At the DFT-LDA level, CoPd₂Ni₃ (space group #38) (-3.6% biaxial strain in the (001) plane) shows a DOS within ~0.2 eV of EF of 1.379 states/eV per atom, a spin polarization near EF of -73.16 % and a maximum local spin moment of 1.837 Bohr magnetons. According to DFT (PBEsol), Ta₂Nb₂AsP₃ (space group #8) (-1.2% biaxial strain in the (010) plane) has a volume per atom of 15.7 Å^3/atom. At the r2SCAN+rVV10 level, Ga4Se3S (space group P3m1) shows a calculated Eg (direct) of 1.357 eV. At the SCAN level, Cu₂CoSnS₄ (space group #42) shows a maximum local spin moment of 2.205 Bohr magnetons. According to PBE+U, filled skutterudite GdFe₄Sb₁₂ has a volume per atom of 22.7 Å^3/atom. At the optB88-vdW level, HfTi2N3 (space group P-3m1) (-1.5% uniaxial strain along [0001]) shows a volume per atom of 10.2 Å^3/atom. According to MACE-MPA-0 (machine-learned potential), In4ISe2S (space group Cm) has a formation energy per atom of -0.39 eV atom⁻¹. According to DFT (PBEsol), Ba2AlTaO6 (space group P4/mmm) (+1% biaxial strain in the (100) plane) has an E_strained − E_unstrained of 2.281 meV per atom and an average in-plane stress (tensile positive) of 3.114 GPa. According to PBE+SOC, Pd has a bulk modulus of 165 GPa. When Pd (Fm-3m) is measured, the bulk modulus is 184 GPa (fcc). At the rigid-ion Morse (force field) level, cubic perovskite BaSnO₃ (+2.4% biaxial strain in the (110) plane) (remark: without LO-TO splitting) shows a maximum zone-center phonon frequency (no LO-TO splitting) of 657 cm⁻¹. When BaSnO3 (cubic perovskite, Pm-3m) is measured, the highest zone-centre phonon is 723 cm⁻¹ (single crystal, LO3 mode, flux-grown, far-IR spectroscopy). At the DFT-LDA level, CoPdGe2 (space group Pmn21) (-1.5% uniaxial strain along [100]) shows a volume per atom of 14.0 Å^3/atom. According to GW (G0W0 from LDA), WMoSe4 (space group P-6m2) (+2% biaxial strain in the (0001) plane) has a calculated bandgap energy of 1.01 eV. Experiment gives Mo0.5W0.5Se2 (monolayer, P63/mmc) an optical gap of 1.57 eV (monolayer, 300 K, photoluminescence). At the SevenNet-0 (machine-learned potential) level, CoPdGe (space group P4/nmm) shows a formation energy per atom of -0.42 eV atom⁻¹. At the DFT (PBEsol) level, Li₂PbZrSe₄ (space group #25) shows a theoretical density of 5.694 g/cm³, a mean NN distance of 2.704 Å, a lattice parameter a of 3.908 Å, a unit-cell edge length b of 5.447 Å, a length of lattice vector c of 8.605 Å and a Zr-site bond length averaged over the 6 nearest neighbours of 2.698 Å. According to DFT (PBEsol), cubic SrTiO3 (space group Pm-3m) (-1.5% uniaxial strain along [001]) has an E_strained − E_unstrained of 2.771 meV per atom and a uniaxial stress (tension positive) of -4.850 GPa. According to DFT (PBE), In₄Al₂N₃As₃ (space group #25) has a DOS within ~0.4 eV of EF of 0.167 states/eV per atom. According to PW91, rock-salt ZrN (remark: without LO-TO splitting) has a maximum zone-center phonon frequency (no LO-TO splitting) of 478 cm⁻¹. At the DFT-LDA level, AlN (remark: doubtful: it includes the strain energy of another functional's geometry) shows a formation energy per atom of -1.78 eV atom⁻¹. As measured, AlN (P63mc) has a formation enthalpy of -318 kJ/mol, or -1.65 eV/atom (298 K, Kubaschewski thermochemical tables). According to PBE+SOC, cubic GeTe (space group Fm-3m) has a volume per atom of 27.3 Å^3/atom. In the lab, it shows a volume of 26.81 Å³/atom (diffraction). At the PBE0 level, cuprite (Cu₂O) (-1.5% biaxial strain in the (001) plane) shows a calculated Eg (direct) of 2.839 eV. As measured, unstrained Cu2O (Pn-3m) has a band gap of 2.2 eV (0 K). According to DFT (PBE), Cs2CuInBr6 (space group I4/mmm) (+1.5% biaxial strain in the (110) plane, other dimensions held) (remark: doubtful) has a directionally averaged hole effective mass (harmonic mean) of 1.036 m_e. At the PET-OMat-S (machine-learned potential) level, Ga₃Al₄P₂As₅ (space group #8) (-1% biaxial strain in the (010) plane) shows a volume per atom of 22.5 Å^3/atom. According to DFT (PBE), SnGe₂Se₃ (space group #8) (-0.8% biaxial strain in the (001) plane) has a lattice parameter a of 17.91 Å, a unit-cell edge length b of 4.034 Å, a length of lattice vector c of 4.280 Å, a theoretical density of 5.483 g/cm³, a mean NN distance of 2.702 Å and a shortest Se–X distance (X in the first shell) of 2.640 Å. According to rev-vdW-DF2, PbZnO₂ (space group #99) has a lattice parameter a of 4.009 Å, a length of lattice vector c of 4.073 Å, a theoretical density of 7.726 g/cm³, a mean NN distance of 2.118 Å, a shortest O–X distance (X in the first shell) of 2.033 Å and a maximum distance from O to its first-shell neighbors of 2.033 Å. At the Stillinger-Weber (force field) level, CdHgSTe (space group #156) (+2% biaxial strain in the (0001) plane) (remark: without LO-TO splitting) shows a maximum zone-center phonon frequency (no LO-TO splitting) of 317 cm⁻¹. At the MACE-MPA-0 (machine-learned potential) level, ScAl2N3 (space group P63mc) (+3.38% shear strain between [1-100] and [11-20]) shows an E_strained − E_unstrained of 3.896 meV per atom and a shear stress of 3.095 GPa. According to DFT (PBEsol), CoNiB (space group Ima2) has a volume per atom of 8.4 Å^3/atom. At the r2SCAN meta-GGA level, petedunnite (CaZnSi₂O₆) (+2.25% shear strain between [100] and [010]) shows a mean NN distance of 1.727 Å, a shortest O–X distance (X in the first shell) of 1.590 Å and a maximum distance from O to its first-shell neighbors of 1.689 Å. According to DFT-LDA, IrCu (space group #187) (on the lattice of CoCu) has a DOS within ~0.2 eV of EF of 0.913 states/eV per atom and a mean Fermi speed of 3.817 10⁵ m/s. According to DFT (PBE), Cd₅S₄Se (space group #160) (at 4 GPa) has a lattice parameter a of 4.138 Å, a length of lattice vector c of 50.75 Å, a theoretical density of 5.091 g/cm³, a mean NN distance of 2.523 Å, a shortest Se–X distance (X in the first shell) of 2.593 Å and a maximum distance from Se to its first-shell neighbors of 2.618 Å. At the MACE-MPA-0 (machine-learned potential) level, Al₄AsN₃ (space group #215) shows a volume per atom of 12.9 Å^3/atom. According to DFT (PBEsol), AgGaS₂ (space group #160) has an energy relative to the I4̄2d phase of 149.5 meV per atom.